SnCd3SSe3 [R3m] was studied in HSE06, where its calculated band gap equals 0.00 eV.
C1 N1 Nb4 [#164] was studied in r2SCAN, where its formation energy equals -0.78 eV per atom.
Within HSE06, Al4 Ca1 O7 [#15] is found to have a volume of 12.4 Å³ per atom. When it is measured, the volume is 12.43 Å³/atom (diffraction).
AgNi2Au2Sn [Imm2] was studied in r2SCAN (remark: doubtful: the cell and its end members may not have kept one structure), where its energy of mixing from AgNi4Sn and AgAu4Sn in the F-43m structure equals 38.29 meV/atom.
Within vdW-DF2, HfAu5Al4 [P4/mmm] is found to have a volume of 19.0 Å³ per atom.
RuRh3 [I4/mmm] was studied in PBEsol, where its density of states within about 0.2 eV of the Fermi level equals 1.191 states/eV per atom, its mean Fermi velocity equals 4.908 10⁵ m/s, its shear modulus (Hill average) equals 192.2 GPa, its Young's modulus (Hill average) equals 477.7 GPa, its elastic constant C11 equals 500.6 GPa and its elastic constant C12 equals 214.5 GPa.
Within HSE06, Ca4PbO5 [I4/m] is found to have a formation energy of -2.54 eV per atom.
Ti4BO [P2/m] was studied in r2SCAN, where its density of states within about 0.2 eV of the Fermi level equals 0.771 states/eV per atom.